First-principles data

Na2NiP2 (Cmcm); r²SCAN with independent particles and r²SCAN's gap, at long wavelengths; zero-frequency birefringence at the independent-particle level 1.853; static refractive index in the independent-particle approximation 3.96
Ba$_2$HgMoO$_6$ (Fm$\bar{3}$m, No. 225); DFT-HSE06; V/N 14.9 Å³/atom
ZrV$_2$O$_6$F$_2$ (P$\bar{3}$m1, No. 164); DFT-r2SCAN; ρ 3.05 g/cm³; decomposition energy (negative if stable) 32 meV atom⁻¹; atomisation energy per atom 6.07 eV atom⁻¹
Cs2PtTe2 (Immm); r²SCAN+rVV10; low-frequency dielectric constant 8.9
BaEu$_2$SiO$_5$ (I4/mcm, No. 140); DFT-r2SCAN; fully quasi-harmonic mean linear thermal expansivity at T = 300 K computed with r2SCAN 17.2 10⁻⁶/K; degree of cancellation of the positive thermal expansivity contribution by negative-γ phonon modes at T = 300 K (r2SCAN meta-GGA) 0.0 %
Hg$_3$Te$_2$I$_2$ (C2, No. 5); DFT-r2SCAN; high-frequency dielectric constant ε$_∞$ (r2SCAN) 7.32
PdCd4 (Im-3m); DFT-r2SCAN; V/N 24.0 Å³/atom
Bi2Sn3Se6 (C2/m); a learned potential, harmonic, on a structure that the potential relaxed and DFT didn't; lowest Γ-point optical phonon frequency from a machine-learned potential (negative if imaginary) 18 1/cm; highest zone-centre mode wavenumber from an ML force field neglecting LO/TO splitting 153 1/cm; minimum phonon frequency over cell-doubling q-points with a machine-learned interatomic potential (negative values denote imaginary frequencies) 25 1/cm; frequency of the most unstable phonon mode with a machine-learned interatomic potential (negative, or 0 if all modes are stable) 0 1/cm; maximum phonon frequency (machine-learning potential) 172 1/cm; mean phonon frequency ⟨ω⟩ (MLIP) 92 1/cm
NaBiSe$_2$ (R$\bar{3}$m, No. 166); DFT-r2SCAN; formation energy from the elements -0.85 eV atom⁻¹
MgAg2Zn (Fm-3m); anisotropic Eliashberg theory in PBEsol; anisotropic Eliashberg T$_c$ 0.0 K
Na3Pt2H9 (P-3m1); DFT-r2SCAN; V/N 10.0 Å³/atom
Zn$_2$AsPSe$_6$ (P31m, No. 157); rev-vdW-DF2; V/N 23.5 Å³/atom
KF$_3$ (R$\bar{3}$m, No. 166); DFT-r2SCAN; ρ 2.75 g/cm³; decomposition energy (negative if stable) 15 meV atom⁻¹; atomisation energy per atom 2.43 eV atom⁻¹
PbGe$_2$Br$_3$Cl$_3$ (P3, No. 143); rev-vdW-DF2; total magnetic moment per atom 0.00 μB per atom
Ba$_3$PdGa$_5$ (P$\bar{6}$2m, No. 189), wavelength: 633, thickness: 10; PBEsol, for the best-conducting or the mean polarisation; E$_{pl}$ of the lowest plasmon mode (best-conducting or average polarization) 9.72 eV
ThGeWO$_7$ (R3m, No. 160); DFT-r2SCAN; formation energy from the elements -2.62 eV atom⁻¹
Li$_2$CaAs$_2$ (I4/mmm, No. 139); DFT-r2SCAN; V/N 19.1 Å³/atom
NbOBr$_2$ (P$\bar{1}$, No. 2); rev-vdW-DF2; calculated band gap 0.71 eV
MgSnSb$_2$ (P$\bar{4}$m2, No. 115); r²SCAN+rVV10; ρ 4.69 g/cm³; decomposition energy (negative if stable) 40 meV atom⁻¹; atomisation energy per atom 2.87 eV atom⁻¹; DOS at E$_F$ 0.01 per eV per atom
BeS (Pm$\bar{3}$n, No. 223); DFT-r2SCAN; formation energy from the elements -1.03 eV atom⁻¹ [experimental value: BeS (F-43m): formation enthalpy -233 kJ/mol (298 K, thermochemical tables)]
KOCN (Ima2, No. 46); DFT-r2SCAN; electronic dielectric constant 2.33
TlGaO$_2$ (Ima2, No. 46); DFT-r2SCAN; highest hole effective mass in any crystal direction 4.93 m_e; energy separation between the highest and second-highest valence bands at the VBM k-point 0.74 eV; smallest vertical gap to the next band up among states near the conduction band edge 1.49 eV; minimum VB1–VB2 splitting over states near the VBM 0.56 eV; splitting between the spin-up and spin-down conduction band minima 0.00 eV; depth of the highest opposite-spin valence state below the valence band maximum 0.00 eV
Ta$_3$Au$_7$Cd$_6$ (P4/mmm, No. 123); r²SCAN+rVV10; smallest unscreened plasma frequency for any polarisation direction 2.63 eV; largest principal plasma frequency 6.26 eV; r.m.s. velocity on the Fermi surface 7.84 10⁵ m/s; bulk resistivity times mean free path, ρ$_{0λ}$ 14.4 10⁻¹⁶ Ω m²; resistivity times electron mean free path along the axis where the product is smallest 10.6 10⁻¹⁶ Ω m²; ρ × λ (worst-case axis) 50.1 10⁻¹⁶ Ω m²
AlB (P6$_3$/mmc, No. 194); DFT-r2SCAN; V/N 10.5 Å³/atom
YNb$_2$Si$_2$C (P4/mmm, No. 123); r²SCAN+rVV10; highest ⁹³Nb NQR frequency 23.83 MHz
GeAs$_2$S (Pmn2$_1$, No. 31); r²SCAN+rVV10; V/N 22.4 Å³/atom
2H-MoSe$_2$; derived from perturbation theory for the dielectric response (r²SCAN); maximum principal refractive index n$_{max}$ 4.00; mean Born effective charge Z* of molybdenum -1.34 e
CaPd$_2$Ge$_2$ (I4/mmm, No. 139), wavelength: 633, thickness: 10; PBEsol, for the best-conducting or the mean polarisation (remark: above a zero of ε1 at 2.44 eV that is too damped to count); E$_{pl}$ of the lowest plasmon mode (best-conducting or average polarization) 14.00 eV
MgRuSi (I4mm); DFT-r2SCAN; ρ 5.84 g/cm³; decomposition energy (negative if stable) 43 meV atom⁻¹; atomisation energy per atom 4.70 eV atom⁻¹; DOS at E$_F$ 0.08 per eV per atom
BaAu2S8O28 (P-1); r²SCAN+rVV10; formation energy from the elements -1.29 eV atom⁻¹
Pb2HgBr6 (P-1); an optimally tuned hybrid with spin-orbit coupling; calculated band gap 3.98 eV
Tl$_3$SbS$_4$ (I$\bar{4}$3m, No. 217); DFT-HSE06; calculated band gap 1.87 eV